Calculated properties

Formula	Space group	System	Functional	Remark	Result	expt.
Hf2CrN3	Immm	(001) surface, 9.2 Å film	r2SCAN meta-GGA	-	DOS near EF (about ±0.2 eV) 0.260 states/eV per atom; spin polarization ratio near the Fermi energy 17.64 %; maximum local spin moment 2.572 Bohr magnetons	-
SrMgIn2Al	I-4m2	-	r2SCAN+SOC	-	DOS near EF (about ±0.4 eV) 0.243 states/eV per atom	-
orthorhombic Sc3MnC3(001) surface	Cmcm, orthorhombic	11.7 Å film	BEEF-vdW	-	DOS near EF (about ±0.2 eV) 0.593 states/eV per atom	-
orthorhombic BaCdO2(001) surface	Pnma, orthorhombic	17.9 Å film	HSE06 hybrid DFT	-	calculated bandgap energy 2.5 eV	-
Ag2PbGeS4	Ama2	neutral Ag-on-Ge antisite, 32-atom cell	r2SCAN meta-GGA	-	average outward breathing displacement of the defect's nearest neighbours 0.241 Å; maximum change in position of a host atom 0.381 Å	-
tetragonal Ti4NbGa3	I4/mmm, tetragonal	-	DFT (PBEsol)	without LO-TO splitting	highest optical phonon frequency at Γ 285 1/cm	-
Ba2HgAsSb	P21/m	(010) surface, 14.1 Å film	HSE06 hybrid DFT	-	ionization potential 4.0 eV	-
monoclinic TiTaO4	P21/c, monoclinic	neutral tantalum-on-titanium antisite defect, 36-atom cell	HISS	doubtful: the run may have ended in a false, metastable or unconverged electronic or spin state	maximum local spin moment 0.786 Bohr magnetons	-
beta-MnO2	P42/mnm, tetragonal	-	r2SCAN+rVV10	-	DOS near EF (about ±0.4 eV) 0.058 states/eV per atom; maximum local spin moment 2.699 Bohr magnetons	ordered moment 2.34 μB (for Mn)
orthorhombic In7NP6	Imm2, orthorhombic	neutral missing indium atom (site 3 of 4), 28-atom cell	DFT (PBEsol)	-	net spin magnetic moment per cell 0.905 Bohr magnetons; maximum local spin moment 0.522 Bohr magnetons	-
monoclinic TiTa2Se4	C2/m, monoclinic	-	PET-OMat-S (machine-learned potential)	-	atomic volume 20 Å³ per atom	-
trigonal TaMoCN	P-3m1, trigonal	neutral interstitial oxygen atom, 32-atom cell	DFT-LDA	-	DOS near EF (about ±0.4 eV) 0.347 states/eV per atom	-
orthorhombic In4GaP3As2(100) surface	Imm2, orthorhombic	8.3 Å film	r2SCAN meta-GGA	-	electron affinity (EA) 3.8 eV	-
tetragonal ScNi2Al2(100) surface	P4/nmm, tetragonal	7.6 Å film	HSE12s	-	DOS near EF (about ±0.2 eV) 0.405 states/eV per atom	-
trigonal Ge3Si8C	P3m1, trigonal	substitutional tin on the silicon site (site 5 of 8), 1 in 32	r2SCAN+SOC	-	calculated E_LUMO − E_HOMO 0.000 eV	-
orthorhombic Ti3AgCu4	Pmm2, orthorhombic	neutral missing copper atom (next to 4 Cu and 8 Ti), 32-atom cell, from the pure elements	HSE06 hybrid DFT	doubtful: it includes the strain energy of another functional's geometry	E_form 1.4 eV	-
monoclinic Sc2Pd3Au4(001) surface	C2/m, monoclinic	8.0 Å film	BLYP	doubtful: it includes the strain energy of another functional's geometry	surface energy σ 0.9 J/m^2	-
tetragonal TaCoAl2(110) surface	P4/mmm, tetragonal	12.0 Å film	HSE06 hybrid DFT	-	net spin moment 0.3 μB per atom	-
Ag2CuSn	Pmmn	(100) surface, 9.2 Å film	r2SCAN meta-GGA	-	surface energy σ 0.7 J/m^2	-
CuTiGe	P63mc	-	r2SCAN meta-GGA	-	cell length a 4.091 Å; cell length c 5.935 Å; density ρ 7.107 g cm⁻³; average nearest-neighbor distance 2.480 Å; closest atom–atom distance 2.387 Å	-
hexagonal ZrTiPd6	P63/mmc, hexagonal	-	DFT (PBEsol)	-	DOS near EF (about ±0.4 eV) 0.341 states/eV per atom; Hill-averaged shear modulus GH 92.60 GPa; polycrystalline Young's modulus (Hill) 240.9 GPa; C11 339.2 GPa; C12 139.2 GPa; C13 126.0 GPa	-
Zr6C2O	Pnnm	-	HSE06 hybrid DFT	-	calculated bandgap energy 0.0 eV	-
monoclinic Sr2Ir2Sn(100) surface	C2/c, monoclinic	9.9 Å film	r2SCAN meta-GGA	-	average nearest-neighbor distance 2.749 Å; film thickness t from the outermost nuclear positions 8.426 Å; closest atom–atom distance 2.476 Å	-
orthorhombic NiB	Cmcm, orthorhombic	substitutional selenium on the boron site, 1 in 12	PET-MAD-S 1.6 (machine-learned potential)	-	ΔE_sub 4.1 eV	-